Simulation summary

| compound | symmetry | system | functional | theoretical band-gap energy [eV] | experiment |
|---|---|---|---|---|---|
| 2H-WTe2 | - | two-dimensional structure, 3 layers thick | rev-vdW-DF2 | 0.89 | WTe2 (Pmn21): band gap 0.07 eV (nanostructure, 1 layer, micro-focus laser ARPES at 30-40 K) |
| orthorhombic TlGaAlP3 | Imm2 | - | r2SCAN+D3(BJ) | 1.08 | - |
| tetragonal NaAgRe2O8 | I-4 | - | PBEsol | 2.21 | - |
| rhombohedral SnZnTe2 | R3m | two-dimensional structure, 3 layers thick | LDA | 0.00 | - |
| trigonal CdBeSeTe (11-20) | P3m1 | 10.4 Å thick | PBE0@PBE | 3.09 | - |
| orthorhombic GaAlN2 (100) | Pmn2_1 | 9.5 Å thick | PBEsol+D3 | 2.33 | - |
| wurtzite MgTe (11-20) | P6_3mc | 16.0 Å thick | PW91 | 2.60 | bulk MgTe (β, wurtzite, P63mc): band gap 3.49 eV (direct) |
| beta-quartz-type BeF2 | - | - | HSE06 | 10.43 | - |
| monoclinic NaSb (001) | P2_1/c | 16.7 Å thick | HSE06@PBE | 1.15 | bulk NaSb (P21/c): band gap 0.82 eV |
| tetragonal Mo4MnPtNi2 | P4/mmm | - | PBEsol | 0.00 | - |
| orthorhombic Nb2O5 | Pmmn | - | HSE06@PBE | 4.08 | Nb2O5 (amorphous): band gap 3.4 eV |
| rhombohedral Al2CTe | R3m | - | PBE+D3(BJ) | 0.00 | - |
| WZ InP (11-20) | - | 8.4 Å thick | HSE06@PBE | 2.11 | InP (P63mc): band gap 1.42 eV (nanostructure, 300 K, photoluminescence) |
| orthorhombic SnGeSe2 | Pmc2_1 | two-dimensional structure, 3 layers thick | HSE06@PBE | 1.03 | - |
| tetragonal LaBC | I4mm | - | r2SCAN | 0.00 | - |
| monoclinic GaAl3O6 | Pm | - | PBE+D3(BJ) | 3.39 | GaAl3O6 (alloy, R-3c): band gap 7.88 eV (film, XPS energy-loss onset) |
| ZnSiS3 | R3m | - | optB88-vdW | 0.00 | - |
| rock salt BaS (110) | - | 6.7 Å thick | HSE06 | 2.02 | bulk BaS (Fm-3m): band gap 4.0 eV |
| tetragonal CuO (101) | P4_2/mmc | 7.6 Å thick | BLYP | 0.00 | - |
| trigonal AlInGa2O6 | P-3m1 | - | HSE06@PBE | 3.48 | - |
| tetragonal CoNi4Al5 (110) | P4/m | 9.1 Å thick | PBE | 0.00 | - |
| orthorhombic AuAlSe2 | Pmn2_1 | two-dimensional structure, 3 layers thick | HSE06@PBE | 1.11 | - |
| NiCu | C2/m | (001) surface, 8.4 Å film | LDA | 0.00 | - |
| orthorhombic GeSnO4 (100) | Cmmm | 13.1 Å thick | revPBE+D3 | 0.70 | - |
| rhombohedral AlF3 | R-3m | - | HSE06@PBE | 9.97 | AlF3 (R-3c): band gap 11.0 eV (approximate value) |
| tetragonal SiS2 | I-42d | - | PBEsol | 2.90 | - |
| orthorhombic WCr2Si6 | C222 | - | PBE | 0.19 | - |
| GaAs (110) | - | 4.1 Å thick | PBE0@PBE | 2.84 | bulk GaAs (F-43m): band gap 1.4 eV (300 K) |
| Ge-III (001) | - | 3.6 Å thick hydrogen-passivated film | HSE06@PBE | 3.50 | - |
| ZnSe | - | (10-10)-oriented film, slab thickness of about 10 Å | HSE06 | 2.85 | - |
| rhombohedral GaAl4P3As2 (11-20) | R3m | 7.9 Å thick | PBEsol | 1.10 | - |
| HfPtS4 | C2/m | sheet, 1 layer | r2SCAN+D3(BJ) | 1.13 | - |